First-principles data

YbMnIn5 (space group P4/mmm) by v2-sregTM (remark: doubtful) → spin polarisation near the Fermi level -22.98 %
DyCu2Sn2 (space group I4/mmm, #139) by PBEsol → spin polarisation near the Fermi level -82.51 %, largest spin moment on one atom 4.528 μB
Ni3Fe (space group Pmmn, #59) by GAM → spin polarisation near the Fermi level -69.26 %, largest spin moment on one atom 2.962 μB [experiment: Ni3Fe (Pm-3m): ordered moment = 2.75 μB (for Fe, neutron diffraction)]
Co5AlSi4 (space group P4/mmm, #123) by HSE06 (remark: doubtful) → spin polarisation near the Fermi level 46.55 %
CuCrO4 (space group Cmcm, #63), uniaxial strain ε = +0.8% along [100] by r²SCAN → spin polarisation near the Fermi level -94.82 %, largest spin moment on one atom 0.653 μB, energy relative to the unstrained cell 0.294 meV/atom, uniaxial stress, positive in tension 1.163 GPa
Ti3Pd2PtIn3 (space group P-62m, #189), uniaxial strain ε = +2.4% along [0001] by HISS (remark: doubtful) → spin polarisation near the Fermi level -67.83 %, energy relative to the unstrained cell 3.307 meV/atom, uniaxial stress, positive in tension 2.375 GPa
TaNi7 (space group Fm-3m) by r²SCAN-L (remark: doubtful) → spin polarisation near the Fermi level -53.16 %, largest spin moment on one atom 0.814 μB
NpCo2 (space group Fd-3m), +0.75% biaxial strain in the (001) plane by PBEsol (remark: doubtful) → spin polarisation near the Fermi level 59.38 %
Ba2CoB2O6 (space group R-3m, #166), under biaxial strain of +3.6% in the (0001) plane, other dimensions fixed by r²SCAN → spin polarisation near the Fermi level -100 %, largest spin moment on one atom 2.689 μB, mean in-plane stress, positive in tension 10.52 GPa
EuCa6 (space group R-3), +2.4% biaxial strain in the (0001) plane by HSE06 → spin polarisation near the Fermi level 11.63 %, largest spin moment on one atom 7.319 μB
KReF6 (space group Fm-3m, #225), under uniaxial strain of +3% in the [110] direction, other dimensions fixed by PBEsol → spin polarisation near the Fermi level 100 %, largest spin moment on one atom 1.523 μB, energy relative to the unstrained cell 0.406 meV/atom, uniaxial stress, positive in tension 0.613 GPa
Cr3Fe (space group Cmcm), -1.6% biaxial strain in the (001) plane by PBEsol → spin polarisation near the Fermi level 50.38 %, largest spin moment on one atom 1.041 μB, energy relative to the unstrained cell 8.670 meV/atom, mean in-plane stress, positive in tension -7.904 GPa
CoCu4In (space group F-43m, #216) by r²SCAN+rVV10 (remark: doubtful: the cells may be in different spin or electronic states, so their differences needn't come from the stated change) → spin polarisation near the Fermi level -60.73 %, largest spin moment on one atom 1.801 μB
GaCoF6 (space group R-3, #148), uniaxial strain ε = +1.5% along [0001] by v2-sregTM → spin polarisation near the Fermi level -99.99 %, largest spin moment on one atom 3.193 μB
CaCoO2 (space group P4/mmm), at 4 GPa by r²SCAN → spin polarisation near the Fermi level -80.20 %, largest spin moment on one atom 2.003 μB
GdSn3 (space group Pm-3m, #221) by LDA (remark: not the ground state; doubtful) → spin polarisation near the Fermi level -39.05 %